| compound | symmetry | case | measured | theory | remark | result |
|---|---|---|---|---|---|---|
| LiH$_{3}$O$_{2}$ | C2/m | nitrogen on the oxygen site ($\mathrm{N_{O}}$) (3-fold site), site fraction 1/16 | - | HSE06+D3(BJ) | - | calculated widest gap near the Fermi level 5.066 eV; calculated gap between filled and empty levels 0.364 eV; net spin moment of the cell 1 μB; largest spin moment on one atom 0.180 μB |
| Sb$_{2}$S$_{2}$Se | R3m | arsenic on the selenium site ($\mathrm{As_{Se}}$), site fraction 1/7 | Sb2S2Se (alloy, Pnma): band gap 1.42 eV (film, optical transmission) | HSE06+D3(BJ) | - | calculated widest gap near the Fermi level 0.584 eV; calculated gap between filled and empty levels 0.000 eV |
| RbScIn$_{2}$Cl$_{6}$ (rubidium scandium indium chloride) | R3 | neutral indium-site vacancy ($\mathrm{V_{In}}$) (site 1 of 2), 30-atom host supercell | - | HSE06 hybrid DFT | - | calculated widest gap near the Fermi level 2.176 eV; calculated gap between filled and empty levels 1.213 eV; net spin moment of the cell 1 μB; largest spin moment on one atom 0.389 μB |
| CdZnO$_{2}$ (cadmium zinc oxide) | P$\bar{4}$m2 | - | - | HSE06 hybrid DFT | - | calculated widest gap near the Fermi level 1.441 eV; calculated gap between filled and empty levels 1.441 eV |
| Zn8S5Te3 | Cm | neutral Te vacancy (site 2 of 3), 32-atom cell | - | HSE06 hybrid DFT | - | calculated widest gap near the Fermi level 1.843 eV; calculated gap between filled and empty levels 1.843 eV |
| wolframite-type MgMoO4 | P2/c | - | MgMoO4 (C2/m): band gap 4.97 eV (single crystal, optical absorption edge) | HSE06 hybrid DFT | - | calculated widest gap near the Fermi level 4.091 eV; calculated gap between filled and empty levels 4.091 eV |
| BaCu$_{3}$InS$_{4}$ (barium copper indium sulfide) | Ama2 | germanium on the indium site ($\mathrm{Ge_{In}}$), site fraction 1/4 | undoped BaCu3InS4 (Ama2): band gap 2.02 eV (UV-vis diffuse reflectance) | HSE06 hybrid DFT | - | calculated widest gap near the Fermi level 1.106 eV; calculated gap between filled and empty levels 0.000 eV |
| Ca$_{2}$VMnO$_{7}$ (calcium vanadium manganese oxide) | Cm | neutral oxygen-site vacancy ($\mathrm{v_{O}}$) (site 2 of 5), 33-atom host supercell | - | PBEsol+U | - | calculated widest gap near the Fermi level 1.427 eV; calculated gap between filled and empty levels 1.427 eV |
| MgZn$_{3}$Se$_{4}$ (magnesium zinc selenide) | I$\bar{4}$2m | mercury on the zinc site ($\mathrm{Hg_{Zn}}$) (site 1 of 2), site fraction 1/12 | - | DFT-LDA | - | calculated widest gap near the Fermi level 1.106 eV; calculated gap between filled and empty levels 1.106 eV |
| Cu$_{2}$MoCl$_{6}$ (copper molybdenum chloride) | - | neutral copper-site vacancy ($\mathrm{V_{Cu}}$) in a sheet, 36-atom host supercell | - | r2SCAN meta-GGA | - | calculated widest gap near the Fermi level 1.196 eV; calculated gap between filled and empty levels 0.073 eV |
| B20 ruthenium monosilicide | - | - | band gap 0.31 eV (activated resistivity) | HSE06 hybrid DFT | - | calculated widest gap near the Fermi level 0.783 eV; calculated gap between filled and empty levels 0.783 eV |
| tin disulfide | R$\bar{3}$m | - | SnS2 (hexagonal, P-3m1): band gap 2.22 eV (300 K) | DFT-LDA | - | calculated widest gap near the Fermi level 0.864 eV; calculated gap between filled and empty levels 0.864 eV |
| LiSrP (lithium strontium phosphide) | P$\bar{6}$m2 | lanthanum on the strontium site ($\mathrm{La_{Sr}}$), site fraction 1/8 | - | optPBE-vdW | - | calculated widest gap near the Fermi level 0.705 eV; calculated gap between filled and empty levels 0.000 eV |
| NaBrF2 | P63/mmc | Te substituting for Br, 1 in 8 | - | HSE06 hybrid DFT | doubtful: the cell's symmetry or starting geometry may have kept it from a lower structure | calculated widest gap near the Fermi level 0.544 eV; calculated gap between filled and empty levels 0.000 eV; net spin moment of the cell 1 μB |
| AgZn$_{2}$AlS$_{4}$ (silver zinc aluminum sulfide) | I$\bar{4}$2m | gold on the zinc site ($\mathrm{Au_{Zn}}$), site fraction 1/8 | - | HSE12s | - | calculated widest gap near the Fermi level 2.233 eV; calculated gap between filled and empty levels 0.536 eV; net spin moment of the cell 1 μB; largest spin moment on one atom 0.288 μB |
| MgZn$_{6}$O$_{7}$ (magnesium zinc oxide) | R3 | neutral oxygen-site vacancy ($\mathrm{V_{O}}$) (site 2 of 3), 28-atom host supercell | - | AM05 | - | calculated widest gap near the Fermi level 2.020 eV; calculated gap between filled and empty levels 2.020 eV |
| copper(I) tetracyanoborate | P$\bar{4}$3m | - | - | r2SCAN+D3(BJ)-ATM | - | calculated widest gap near the Fermi level 3.479 eV; calculated gap between filled and empty levels 3.479 eV |
| akimotoite (magnesium metasilicate) | - | tantalum on the magnesium site ($\mathrm{Ta_{Mg}}$), site fraction 1/8 | undoped MgSiO3 (enstatite, Pbca): band gap 8.8 eV (300 K, normal-incidence specular reflectance) | r2SCAN meta-GGA | - | calculated widest gap near the Fermi level 4.656 eV; calculated gap between filled and empty levels 1.815 eV |
| CdAlSbTe | R3m | As substituting for Te, 1 in 7 | - | DFT-LDA | - | calculated widest gap near the Fermi level 0.827 eV; calculated gap between filled and empty levels 0.000 eV |
| GeAs$_{2}$Te$_{4}$ | R$\bar{3}$m | bismuth on the arsenic site ($\mathrm{Bi_{As}}$), doped with 25% bismuth | - | DFT-LDA | - | calculated widest gap near the Fermi level 0.261 eV; calculated gap between filled and empty levels 0.261 eV |
| NaCu$_{2}$H$_{2}$Se$_{2}$O$_{10}$ | C2/m | - | - | revPBE0 | doubtful | calculated widest gap near the Fermi level 1.562 eV |
| LaCu2BiO2Se2 | P4mm | - | - | mBEEF | - | calculated widest gap near the Fermi level 0.404 eV; calculated gap between filled and empty levels 0.404 eV |
| MgMnC2O6 | R-3 | - | - | WC | - | calculated widest gap near the Fermi level 2.391 eV; calculated gap between filled and empty levels 2.391 eV |
| barium magnesium tantalate | P$\bar{3}$m1 | molybdenum on the tantalum site ($\mathrm{Mo_{Ta}}$), site fraction 1/6 | - | DD-RSH-CAM | doubtful | calculated widest gap near the Fermi level 3.353 eV |